Computed values

| compound | space group | case | theory | remark | result | lab value |
|---|---|---|---|---|---|---|
| NaLaSnO4 | P4/nmm | - | MACE-MPA-0 (machine-learned potential) | - | volume 15.0 Å³/atom | - |
| Pt3LuB | P4mm, no. 99 | - | DFT-PBEsol | - | volume 15.2 Å³/atom | - |
| Hg2Ag2P2Se3S5 | P1, no. 1 | - | PET-OMAD-S+D3(BJ) (machine-learned potential) | - | volume 21.0 Å³/atom | - |
| Ga5ScN6 | P-4m2, no. 115 | same cell size and shape as ScAl5N6 | DFT-PBEsol | - | calculated bandgap 2.11 eV | - |
| NOClF4 | I4cm, no. 108 | under an applied pressure of 4.5 GPa | HSE06+D3 | - | calculated direct band gap 3.981 eV | - |
| SnIn2Ag2Sb | P-4m2, no. 115 | - | rVV10 | - | E_form 0.03 eV per atom | - |
| Heusler Co2FeGe | - | - | DFT (LDA) | - | N(E) within ~0.2 eV of EF 1.397 states/eV per atom; ⟨vF⟩ 1.876 10⁵ m/s; DOS spin polarization near EF -70.48 %; maximum site-projected spin moment 2.661 μ_B | - |
| Zr2CN | P3m1, no. 156 | - | r2SCAN+SOC | - | N(E) within ~0.4 eV of EF 0.240 states/eV per atom | - |
| Re4S5Se3 | P3m1, no. 156 | same cell size and shape as W4S5Se3 | DFT (LDA) | - | magnetic moment per atom 0.00 μB/atom | - |
| AgRhRu4 | P-6m2, no. 187 | - | DFT-r2SCAN | - | volume 14.2 Å³/atom | - |
| ZnMgLi2 | Fm-3m, no. 225 | - | DFT-PBEsol | - | room-temperature resistivity 10.2 μΩ-cm | - |
| GeSi5 | I-4m2, no. 119 | under an applied pressure of 2 GPa | DFT-r2SCAN | - | volume 20.1 Å³/atom | - |
| SnZrFeLiO6 | R3, no. 146 | - | PBEsol+SOC | not the ground state | magnetic moment per atom 0.50 μB/atom | - |
| wolframite-type NiMoO4 | P2/c | +2% biaxial strain in the (010) plane | HSE12s | not the ground state | calculated bandgap 3.83 eV | unstrained NiMoO4 (P2/c): band gap 1.7 eV (polycrystal, 295 K, optical reflectance edge) |
| Cu4PtHf | F-43m, no. 216 | - | DFT-r2SCAN | - | calculated bandgap 0.00 eV | - |
| Mg3ZnO | Pm-3m | - | DFT-r2SCAN | - | mass density 3.403 g/cm^3; average nearest-neighbor distance ⟨dNN⟩ 2.286 angstrom; unit cell dimension a 4.223 angstrom; mean distance between the magnesium site and the 2 closest atoms 2.111 angstrom | - |
| CaMgAsO4F | C2/c | - | DFT-r2SCAN | - | wavenumber of the lowest-lying optical phonon at the Brillouin zone centre (negative if imaginary) 53.74 cm⁻¹; relative permittivity εr (electronic contribution, averaged over directions) 2.812; directionally averaged long-wavelength refractive index 1.677 | refractive index 1.66 (tilasite, single crystal, at 589 nm, single listed index) |
| beta-MoB | Cmcm | +1% biaxial strain in the (010) plane, other dimensions held | DFT-r2SCAN | - | average nearest-neighbor distance ⟨dNN⟩ 2.098 angstrom; minimum distance from B to its nearest neighbors 1.860 angstrom; distance from boron to the furthest atom in its first coordination sphere 1.860 angstrom | - |
| PtTi2N | R-3m, no. 166 | - | DFT-r2SCAN | - | ρλ along the c-axis 38.58 10⁻¹⁶ Ω m² | - |
| Pt5Rh | C2/m, no. 12 | +2.4% uniaxial strain parallel to [100] | DFT-HSE06 | - | calculated bandgap 0.00 eV | - |
| NbZr2Sb | Ama2, no. 40 | - | TM | - | N(E) within ~0.2 eV of EF 1.311 states/eV per atom | - |
| CdZnSe2 | Pmc21 | - | DFT-r2SCAN | without LO-TO splitting | top zone-centre optical mode 213 cm⁻¹ | - |
| TiHfPb2O6 | Cm, no. 8 | - | SCAN+rVV10 | - | reciprocal of the direction-averaged inverse hole effective mass 1.189 m₀; excess enthalpy over a mechanical mixture of Ima2 PbHfO3 and Ima2 PbTiO3 2.245 meV per atom | - |
| VCu2Te3S | Cm, no. 8 | - | r2SCAN+D3(BJ) | - | E_form -0.29 eV per atom | - |
| KH2I | Pmmn | - | DFT-PBEsol | - | reciprocal of the direction-averaged inverse hole effective mass 1.296 m₀ | - |
| InAlGa2As3Sb | Cm, no. 8 | +2% (100) biaxial strain | DFT-PBEsol | - | total energy per atom referenced to zero strain 7.994 meV per atom; mean biaxial stress (tension positive) 2.431 GPa | - |
| Ag2TlBiCl6 | R3 | - | AM05 | - | volume 28.1 Å³/atom | - |
| Na2Bi2O2SSe | P4mm | -0.75% uniaxial strain along [001] | r2SCAN+D4 | - | volume 18.9 Å³/atom | - |
| TiWGe2 | P-6m2, no. 187 | - | optB88-vdW | - | volume 16.4 Å³/atom | - |
| calcium peroxide | Cmcm, no. 63 | same cell size and shape as SrO2 | DFT-HSE06 | - | calculated direct band gap 4.694 eV | - |
| B3NP2 | Imm2 | +3.6% uniaxial strain along [001], other dimensions held | DFT-PBEsol | - | total energy per atom referenced to zero strain 15.74 meV per atom; uniaxial stress σ (positive in tension) 14.65 GPa | - |
| Ga2Al2SrBaO8 | P-3, no. 147 | -0.5% (0001) biaxial strain | DFT-PBEsol | - | volume 13.9 Å³/atom | - |